Computed values

When Co3TeO6 (R3) is measured, the ordered moment is 2.87 μB (for Co, 1.5 K, neutron powder diffraction). Calculations on Co3TeO6 in R3 with DFT-HSE06 yield a max. abs. magnetic moment per Co atom (within atomic spheres) of 2.61 Bohr magnetons.
With DFT-HSE06, we obtain for CuSe₃O₉ in #9 a max. abs. magnetic moment per Cu atom (within atomic spheres) of 0.78 Bohr magnetons.
Calculations on Ni5SbP in P4/mmm with DFT-HSE06 yield a max. abs. magnetic moment per Ni atom (within atomic spheres) of 0.30 Bohr magnetons.
With DFT-HSE06, we obtain for Na₅V₃F₁₄ in #66 a max. abs. magnetic moment per V atom (within atomic spheres) of 1.53 Bohr magnetons.
Calculations on PbBi₂NiO₆ in #146 with DFT-HSE06 yield a max. abs. magnetic moment per Ni atom (within atomic spheres) of 1.72 Bohr magnetons.
Calculations on Mn₃VI₈ in #166 with DFT-HSE06 yield a max. abs. magnetic moment per Mn atom (within atomic spheres) of 4.63 Bohr magnetons and a max. abs. magnetic moment per V atom (within atomic spheres) of 2.71 Bohr magnetons.
Calculations on Ba₂SnVO₆ in #139 with DFT-HSE06 yield a max. abs. magnetic moment per V atom (within atomic spheres) of 0.79 Bohr magnetons.
Calculations on alpha-lithium vanadyl phosphate with DFT-HSE06 yield a max. abs. magnetic moment per V atom (within atomic spheres) of 0.73 Bohr magnetons.
With DFT-HSE06, we obtain for Cs₂U₃ReO₁₂ in #166 a max. abs. magnetic moment per U atom (within atomic spheres) of 0.89 Bohr magnetons.
With DFT-HSE06, we obtain for SrFe₂(PO₄)₂·2H₂O in #12 a max. abs. magnetic moment per Fe atom (within atomic spheres) of 3.47 Bohr magnetons.
Calculations on SrCa₇Mn₇TiO₂₂ in #8 with DFT-HSE06 yield a max. abs. magnetic moment per Mn atom (within atomic spheres) of 3.20 Bohr magnetons.
Calculations on Ra₄CaU₃O₁₂ in #12 with DFT-HSE06 yield a max. abs. magnetic moment per U atom (within atomic spheres) of 1.57 Bohr magnetons.
With DFT-HSE06, we obtain for Cs2PdAuO4 in Amm2 a max. abs. magnetic moment per Pd atom (within atomic spheres) of 0.39 Bohr magnetons and a max. abs. magnetic moment per O atom (within atomic spheres) of 0.25 Bohr magnetons.
Calculations on BaAg₂MnBr₈ in #2 with DFT-HSE06 yield a max. abs. magnetic moment per Mn atom (within atomic spheres) of 4.53 Bohr magnetons, a max. abs. magnetic moment per Ag atom (within atomic spheres) of 0.30 Bohr magnetons and a max. abs. magnetic moment per Br atom (within atomic spheres) of 0.14 Bohr magnetons.
With DFT-HSE06, we obtain for NiInO3 in Pnma a max. abs. magnetic moment per Ni atom (within atomic spheres) of 1.15 Bohr magnetons.
With DFT-HSE06, we obtain for cobalt borate phosphate in #8 a max. abs. magnetic moment per Co atom (within atomic spheres) of 2.62 Bohr magnetons.